Q: What does GGA-PBE give for the (010) surface of beta-Ga2Se3 (Cc) (18.0 Å film)?
A: The electron affinity is 4.2 eV.

Q: What does PBE+D3(BJ) give for an atomically thin sheet of rhombohedral ordered InTe₀.₅Se₀.₅ (R3m, rhombohedral) (2 layers)?
A: The electron affinity is 4.3 eV.

Task: estimate the r²SCAN result for a (101̄0) slab of hexagonal CdS (P6₃/mmc, hexagonal) (6.6 Å film).
Answer: electron affinity 4.7 eV
Experimentally, CdS (P63mc) has an electron affinity of 4.8 eV (single crystal, photoemission).

Task: estimate the PW91 result for a (111) slab of vacancy-ordered double perovskite Rb₂SnBr₆ (12.3 Å film).
Answer: electron affinity 4.8 eV

Q: What does revPBE give for a (001) slab of cristobalite-type GeO₂ (P4₁2₁2, tetragonal) (7.3 Å film)?
A: The electron affinity is 5.4 eV.

Q: What does vdW-DF-C09 give for a (100) slab of orthorhombic TiWO₅ (Pmn2₁, orthorhombic) (3.8 Å film)?
A: The electron affinity is 4.2 eV.

Task: estimate the r²SCAN+D3(BJ)-ATM result for a (100) slab of orthorhombic SrCl₂ (Pnnm, orthorhombic) (9.9 Å film).
Answer: electron affinity 2.0 eV

Task: estimate the GGA-PBE result for a (112̄0) slab of rhombohedral ordered Sn₀.₅Ge₀.₅Te (R3m, rhombohedral) (8.6 Å film).
Answer: electron affinity 3.8 eV

Task: estimate the r²SCAN result for a (001) slab of cubic InSb (Pa3̄, cubic) (11.9 Å film).
Answer: electron affinity 4.2 eV
Experiment gives InSb (F-43m) an electron affinity of 4.59 eV.

Q: What does GGA-PBEsol give for a (110) slab of tetragonal ordered Mg₀.₅Zn₀.₅O (P4/mmm, tetragonal) (8.5 Å film)?
A: The electron affinity is 3.3 eV.

Task: estimate the optB88-vdW result for a sheet of BiP2V3C6 (remark: doubtful).
Answer: electron affinity 5.8 eV

Q: What does HSE give for a sheet of BN?
A: The electron affinity is 0.9 eV.

Q: What does GGA-PBE give for the (010) surface of Ta2O5 (Cmmm) (19.7 Å film)?
A: The electron affinity is 4.6 eV.
In experiments on Ta2O5 (phase not stated), the electron affinity is 3.3 eV.

Q: What does HSEsol give for an atomically thin sheet of rhombohedral BiSbSe₃ (R3m, rhombohedral) (2 layers) (remark: doubtful)?
A: The electron affinity is 5.0 eV.

Q: What does GGA-PBE give for a (112̄0) slab of rhombohedral ordered Mg₀.₅Zn₀.₅S (R3m, rhombohedral) (3.9 Å film)?
A: The electron affinity is 3.2 eV.

Task: estimate the GGA-PBEsol result for a (010) slab of monoclinic Ga₃PAsSb (Cm, monoclinic) (6.1 Å film).
Answer: electron affinity 4.9 eV

Q: What does vdW-DF-C09 give for a sheet of GeSb2Se4 (remark: doubtful)?
A: The electron affinity is 4.9 eV.

Task: estimate the DFT-LDA result for the (100) surface of Ga3Al2As5 (Imm2) (8.1 Å film).
Answer: electron affinity 4.1 eV

Task: estimate the GGA-PBEsol result for a (010) slab of orthorhombic CsI₃ (Pnma, orthorhombic) (6.8 Å film).
Answer: electron affinity 3.8 eV

Q: What does GGA-PBE give for a (112̄0) slab of rhombohedral ordered In₀.₆Al₀.₄P (R3m, rhombohedral) (4.1 Å film)?
A: The electron affinity is 3.6 eV.

Task: estimate the r²SCAN result for a (010) slab of orthorhombic LaSbO₄ (Pbcn, orthorhombic) (12.9 Å film).
Answer: electron affinity 2.0 eV

Q: What does LAK give for the (100) surface of PbCaO2 (Pmma) (4.9 Å film)?
A: The electron affinity is 1.4 eV.

Q: What does GGA-PBEsol give for a (010) slab of α-V₂O₅ (17.3 Å film)?
A: The electron affinity is 5.6 eV.
In the lab, V2O5 (Pmmn) shows an electron affinity of 6.46 eV.

Task: estimate the GGA-PBE result for a (11-20) film of ScAlN2 (about 9 Å thick ({110} on the underlying cubic axes), with B for the outermost Al).
Answer: electron affinity 2.8 eV

Task: estimate the optB88-vdW result for a sheet of Mo2SSe3 (Cm) (2 layers) (remark: doubtful).
Answer: electron affinity 4.0 eV

Q: What does HSE06@PBE give for a film with its surfaces parallel to the (110) planes of TlI (about 15 Å thick, with K for the outermost Tl)?
A: The electron affinity is 2.9 eV.

Task: estimate the RPBE result for a (010) slab of orthorhombic ordered Sn₀.₅Ge₀.₅N (Ima2, orthorhombic) (11.7 Å film).
Answer: electron affinity 3.6 eV

Task: estimate the HSE06@PBE result for a (112̄0) slab of rhombohedral LiYS₂ (R3̄m, rhombohedral) (3.9 Å film).
Answer: electron affinity 2.2 eV

Task: estimate the HSE06@PBE result for the (010) surface of SnSi5 (Imm2) (11.9 Å film, hydrogen-capped).
Answer: electron affinity 3.4 eV

Task: estimate the HSEsol result for a (112̄0) slab of trigonal AlB₂P₃ (P3m1, trigonal) (3.4 Å film).
Answer: electron affinity 3.9 eV

Task: estimate the GGA-PBE result for a (112̄0) slab of rhombohedral Ge₃C (R3m, rhombohedral) (3.7 Å film).
Answer: electron affinity 4.1 eV

Task: estimate the GGA-PBE result for a (100) slab of orthorhombic ordered Ge₀.₅Si₀.₅O₂ (Pmn2₁, orthorhombic) (4.2 Å film).
Answer: electron affinity 6.8 eV